Calculated properties

Crystal; Space group; measured; Functional; Remark; Result
AsNa3S4; P-42_1c, tetragonal; -; HSE06; -; calculated energy gap 2.7 eV
Fe3GeTe2; P63/mmc; -; r2SCAN; -; formation energy -0.1 eV atom⁻¹
ORbTl; C2/m, monoclinic; -; r²SCAN+rVV10; -; incompressibility 27 GPa
Rh7Sc8; Pm-3m, cubic; -; r2SCAN; -; formation energy -1.0 eV atom⁻¹
EuTe; F-43m, cubic; EuTe (Fm-3m): volume 35.68 Å³/atom (diffraction); r²SCAN+rVV10; -; volume per atom 48 Å³ per atom
B2Mg9N8; P6_3/mmc, hexagonal; -; r²SCANh; -; "calculated direct gap Eg^dir 2.58 eV; calculated density 2.50 g/cc; decomposition energy (negative if stable) 34 meV per atom"
U3SiB4; Pmmm; -; r2SCAN; the magnetic order is undecided; magnetic moment 0.0 μB per atom
Al3Li3S2Se4; Pna2_1, orthorhombic; -; r²SCANh; -; formation energy -1.4 eV atom⁻¹
O3SbSc; R-3, rhombohedral; -; r²SCAN+D4; -; Sb s character of the valence band edge 21 %
F6MoNa; Fm-3m, cubic; -; r2SCAN; -; "calculated density 2.69 g/cc; decomposition energy (negative if stable) -35 meV per atom; cohesive energy (E_coh) 4.34 eV atom⁻¹"
Ni2O3Zn; P-3m1, trigonal; -; r²SCAN+U; -; formation energy -1.4 eV atom⁻¹
Be2GdPt6Rb; P6/mmm, hexagonal; -; r2SCAN; -; formation energy -0.7 eV atom⁻¹